Computed values

r2SCAN+U run on tetragonal BeCoSiO4 in I-4 finished: theoretical E_gap = 3.8 eV
r2SCAN+rVV10 run on KN3 in R-3m finished: theoretical E_gap = 4.6 eV
hybrid DFT (HSE06) run on Na5LiO3 in P-3m1 finished: theoretical E_gap = 3.7 eV
r2SCAN0 run on zabuyelite (lithium carbonate) finished: theoretical E_gap = 8.5 eV; vs lab value: optical gap = 7.5 eV (roughly, between 7.1 and 7.6 eV by the onset's assumed shape, at 295 K, by reflection electron energy loss spectroscopy)
DFT (r2SCAN) run on scheelite-type dysprosium niobate (remark: 4f levels left out) finished: theoretical E_gap = 4.3 eV; vs lab value: DyNbO4 (monoclinic fergusonite, C2/c): band gap = 4.9 eV (powder, 300 K, diffuse reflectance)
DFT-PBE run on monoclinic BiVO4 (BVO) in Cc finished: theoretical E_gap = 2.3 eV
hybrid DFT (HSE06) run on monoclinic AsSeI in P21/c finished: theoretical E_gap = 2.0 eV
DFT (r2SCAN) run on triclinic Ag6Al2Ge2O9 in P1 finished: theoretical E_gap = 1.2 eV